crystal  symmetry  case  expt.  method  remark  computed band gap Eg [eV]
PbGe2Si5  I-42m  -  -  HSE06  -  0.7
GaAl2N3  I-4m2  at 6 GPa  GaAl2N3 (alloy, P63mc): band gap 4.87 eV (film, optical transmittance and reflectance)  mBJ  -  4.5
NbF2Cl2  P2/c  at 4.5 GPa  -  HSE06+D3(BJ)  -  0.0
Ba3CaTe4  Cmmm  -  -  DD-RSH-CAM+SOC  -  2.4
PbSi5  C2/m  -1.2% biaxial strain in the (001) plane  -  rSCAN  doubtful: the gap is so narrow that the bands may be crossed or inverted  0.1
Ru3RhSn8  P422  -  -  AM05  -  0.0
rock-salt titanium nitride  -  +2.4% biaxial strain in the (111) plane  unstrained TiN (rock-salt (B1), Fm-3m): band gap 0 eV (a metal, no gap)  r²SCAN-L  -  0.0
Hf2TiSe6  C2/m  -  -  HSE12  -  0.9
SrHfPt2  P4/mmm  -  -  HISS  -  0.0
MoVTe4  P-6m2  -  -  B3LYP  doubtful  0.9
HgTe  F-43m  -  band gap 0.0 eV (zincblende, 298 K, zero-gap, direct)  M06-SX  -  0.2
CdHg2ZnS4  I-42m  -  -  r²SCAN  -  0.8
HgZn4Te5  I-4m2  at 2 GPa  -  SCAN  -  1.0
Ca10CuAg  I4/mmm  -  -  r²SCAN+SOC  -  0.0
SrInGeH  P3m1  -  -  HSE06  -  0.9
HgZn2S3  P63mc  -  -  DD-PBE0  -  1.8
Pt4Si3Ge  Pm  -3% uniaxial strain along [001]  -  HSE06  -  0.0
BiSbTe5  Cm  -3% uniaxial strain along [010], other dimensions held  -  GW (G0W0@PBEsol)  -  0.6
In2AsSb  Pmn21  -  InAs0.50Sb0.50 (alloy, zinc blende, F-43m): band gap 0.11 eV (film, 5 K, magneto-infrared transmission)  HISS+SOC  -  0.2
LuScSe2BrCl  Pmm2  on the lattice of LuScS2BrCl  -  HSE06+D3  -  2.4
BaPt2Cu4  I4/mmm  -  -  mBEEF  -  0.0
CsKIn2Cl6  R3  -  -  PBEsol+D3  -  1.5
Zn4Al3GaAs4O4  P1  -  -  DD-r²SCANH+SOC  -  1.7
Ga3AlP3N  R3m  -  -  HISS+SOC  -  1.3